Computed values

| Crystal | Space group | Case | Theory | Remark | Result | observed |
|---|---|---|---|---|---|---|
| rhombohedral Cd$_5$Zn$_3$SSe$_7$ | R3m, #160 | -3.6% (0001) biaxial strain, out-of-plane dimension fixed | DFT-PBEsol | - | mean distance to the nearest neighbour 2.468 Å; shortest distance from Cd to its first shell of neighbours 2.457 Å; longest distance from Cd to its first shell of neighbours 2.579 Å | - |
| orthorhombic BAlPSb | Pmm2, #25 | - | PET-OMat-S (machine-learned potential) | - | elastic Debye temperature 293.2 K | - |
| rhombohedral LaAlO$_3$ | R$\bar{3}$c, #167 | +2% [0001] uniaxial strain | SevenNet-l3i5+D3(BJ) (machine-learned potential) | - | volume 11 Å³/atom | unstrained LaAlO3 (R-3c): volume 10.85 Å³/atom (diffraction) |
| WMoS$_4$ | - | isolated sheet, +2% in-plane uniaxial strain perpendicular to the shortest lattice vector, other dimensions fixed | DFT-PBE | - | ionization energy 5.7 eV | - |
| 1T-HfSe2 | P-3m1 | +1.2% shear strain between [11-20] and [0001] | PBE+D3(BJ) | - | mean distance to the nearest neighbour 2.668 Å; shortest distance from Se to its first shell of neighbours 2.668 Å; longest distance from Se to its first shell of neighbours 2.670 Å | - |
| orthorhombic SnSrZr$_2$O$_6$ | Amm2, #38 | - | DFT-PBE | doubtful | hole mass (harmonic mean over directions) 2.946 m_e | - |
| GeBi2Te4 | I-4m2 | - | AM05 | - | volume 33 Å³/atom | GeBi2Te4 (R-3m): volume 29.61 Å³/atom (diffraction) |
| Sb$_2$SeTe$_2$ | - | isolated sheet, uniaxial strain of -1% parallel to the shortest primitive vector | GLLB-SC | - | calculated smallest direct gap 1.406 eV | - |
| rhombohedral ScCu$_3$Se$_3$ | R$\bar{3}$, #148 | - | mBJ | - | hole mass (harmonic mean over directions) 0.440 m_e | - |
| Si | I-43m | +3.6% uniaxial strain along [001] | GFN1-xTB (tight binding) | - | volume 25 Å³/atom | unstrained Si (Fd-3m): volume 20.02 Å³/atom (300 K, diffraction) |
| trigonal Ba$_2$SrSn$_3$O$_9$ | P$\bar{3}$m1, #164 | - | WC | doubtful: it includes the strain energy of another functional's geometry | energy of formation -2.3 eV/atom | - |
| In$_2$SeS | - | isolated sheet, biaxially strained in plane by -1.2% | DFT-PBE | - | calculated smallest direct gap 1.741 eV | - |
| W2Ta2Si3Ge | Pmm2 | - | PET-OMAD-S (machine-learned potential) | - | lowest optical phonon at the zone centre (negative if imaginary) 72.61 cm⁻¹ | - |
| tetragonal LiCr$_2$InF$_8$ | I422, #97 | - | CHGNet 0.3.0 (machine-learned potential) | - | volume 12 Å³/atom | - |
| rutile GeO$_2$ | - | pressurized to 6 GPa | DFT (r2SCAN) | - | hole mass (harmonic mean over directions) 1.270 m_e | - |
| tetragonal Mn$_3$Fe$_3$GaGe | P4mm, #99 | under biaxial strain of +2.25% in the (001) plane | DFT-PBE | - | volume 12 Å³/atom | - |
| rhombohedral HfAuTeSe | R3m, #160 | pressurized to 8 GPa | revPBE | - | calculated band gap 0.0 eV | - |
| hexagonal WMoSe$_2$Te$_2$ | P$\bar{6}$m2, #187 | under biaxial strain of -0.75% in the (0001) plane | PBE+D3(BJ) | doubtful | hole mass (harmonic mean over directions) 0.596 m_e | - |
| Ge2Si3C3Sn2 | R3m | - | DFT (LDA) | - | density of states within about 0.2 eV of the Fermi level 0.153 states/eV per atom | - |
| Pb2ZrTiO6 | Pmm2 | +1% biaxial strain in the (100) plane | DFT (r2SCAN) | - | calculated smallest direct gap 2.684 eV | - |
| orthorhombic LuGaPAs | Pmm2, #25 | - | PBE+D3(BJ) | - | calculated smallest direct gap 0.743 eV | - |
| Pb$_2$CrWTe$_6$ | - | isolated sheet | hybrid DFT (HSE06) | - | net moment 0.2 μB/atom | - |
| orthorhombic LuGaSn | Imma, #74 | pressurized to 3 GPa | DFT-PBE | - | volume 22 Å³/atom | - |
| monoclinic SnPb$_8$Si | Cm, #8 | - | DFT (r2SCAN) | - | energy of formation 0.2 eV/atom | - |
| rhombohedral InSbNi$_2$O$_6$ | R3, #146 | under biaxial strain of -3% in the (0001) plane | PBE+U | - | net moment 0.0 μB/atom | - |
| orthorhombic WMo | Cmmm, #65 | - | rSCAN | - | calculated band gap 0.0 eV | - |
| Sr2TiCoO6 | P4/mmm | +4.5% uniaxial strain along [001] | DFT-PBEsol | doubtful: the k-mesh, or the interpolation on it, may be too coarse | net moment 0.2 μB/atom | - |
| CrB-type CaSi | - | - | DFT-PBEsol | - | volume 23 Å³/atom | volume 24.22 Å³/atom (diffraction) |
| orthorhombic Nb$_3$TaO$_8$ | Cmmm, #65 | - | PET-OMat-S (machine-learned potential) | - | shear modulus (Hill average) 96.22 GPa; Young's modulus (Hill average) 254.1 GPa; Poisson's ratio (Hill average) 0.320; longitudinal speed of sound in a polycrystal 7.400 km/s; transverse speed of sound in a polycrystal 3.805 km/s; elastic Debye temperature 550.5 K | - |
| 4H-ZnS | - | initialized in form 2 of P63mc | DFT-PBEsol | - | volume 19 Å³/atom | volume 19.81 Å³/atom (4-layer polytype, diffraction) |
| hexagonal VMoS$_2$Se$_2$ | P$\bar{6}$m2, #187 | pressurized to 1.5 GPa | PBE+D3(BJ) | - | change in volume -2.824 % | - |
| EuReSbBi | I4/mmm | - | DFT-PBEsol | doubtful | density of states within about 0.2 eV of the Fermi level 1.039 states/eV per atom; spin polarisation near the Fermi level 36.46 % | - |